Simulation summary

hybrid DFT (HSE06) gives orthorhombic LiH₂SeI in Pmma, No. 51 a theoretical least direct gap of 4.57 eV.
hybrid DFT (HSE06) predicts that zircon-type YAsO₄ has a theoretical least direct gap of 6.10 eV.
hybrid DFT (HSE06) gives hexagonal CsSc(SeO₃)₂ in P6₃mc, No. 186 a theoretical least direct gap of 5.84 eV. Measurements on CsSc(SeO3)2 (Pnma) find an optical gap of 5.2 eV (298 K, UV-vis diffuse reflectance).
hybrid DFT (HSE06) predicts that monoclinic Sr₂GeO₄ in P2₁/c, No. 14 has a theoretical least direct gap of 5.52 eV.